PbGeO2 [#8], P = 2 GPa; rev-vdW-DF2; d_max from Ge to its first coordination shell: 1.978 Å; relative volume change: -6.345 %
Pt2S2SeTe [#156]; optB86b-vdW (remark: doubtful: it includes the strain energy of another functional's geometry); formation energy: 0.0 eV/atom
BaSrTiHfO6 [#82], biaxially strained by +1% in the (110) plane; PET-MAD-S 1.6 (machine-learned potential); strain energy: 2.763 meV atom⁻¹; mean in-plane normal stress in the tension-positive convention: 3.295 GPa
simple cubic Sn; PET-OMAD-S (machine-learned potential); atomic volume: 28 Å3/atom [experiment: Sn (I41/amd): volume = 27.05 Å³/atom (diffraction)]
GeSi2O6 [#5]; GLLB-SC (remark: doubtful); direction-averaged hole mass mh (harmonic mean): 3.802 m₀
Rb2Ge2Cl3I3 [#47], in the unit cell of Rb2Sn2Cl3I3; DFT (PBE); mean nearest-neighbour distance: 3.080 Å; ⟨d⟩ from the Ge site to its 6 NNs: 2.982 Å
Ti7NiSi8 [#8], biaxially strained by -1.5% in the (001) plane; SevenNet-l3i5 (machine-learned potential); strain energy: 4.090 meV atom⁻¹; mean in-plane normal stress in the tension-positive convention: -3.001 GPa
HfMoO5 [#12], under uniaxial strain of -0.8% in the [100] direction; DFT (PBE); atomic volume: 15 Å3/atom
alpha-Zn3V2O8, biaxially strained by +1.6% in the (100) plane; r2SCAN meta-GGA; calculated bandgap energy: 3.0 eV [experiment: unstrained Zn3V2O8 (Cmce): band gap = 2.96 eV (powder, UV-vis absorption edge with integrating sphere)]
WSe2, sheet; DFT (PBEsol); mean nearest-neighbour distance: 2.536 Å; z_max − z_min of the atomic positions: 3.763 Å; a-axis lattice constant: 3.255 Å; unit-cell parameter b: 5.889 Å; ⟨d⟩ from the Se site to its 3 NNs: 2.562 Å
CdSnH3F3 [Pmmm]; DFT (PBEsol); N(E) within ~0.2 eV of EF: 0.117 states/eV per atom
Sr2CaO3 [#164], biaxially strained by +2.4% in the (0001) plane; SevenNet-0 (machine-learned potential) (remark: without LO-TO splitting); highest Γ-point phonon frequency: 400 cm^-1
Cr2MnSb3 [#164], biaxially strained by +1% in the (0001) plane; LDA (VWN); N(E) within ~0.4 eV of EF: 0.737 states/eV per atom; DOS spin polarization near EF: 3.99 %; highest spin magnetic moment among all atomic sites: 2.724 μ_B
Mg2GeSiN4 [#7]; DFT (PBEsol); conduction-band effective mass: 0.30 m₀
WIr3O8 [#12], biaxially strained by +0.75% in the (100) plane; DFT (PBEsol); d_max from O to its first coordination shell: 2.047 Å
GeSi3 [#115], biaxially strained by -1.5% in the (100) plane; r2SCAN meta-GGA; calculated Eg^dir: 0.565 eV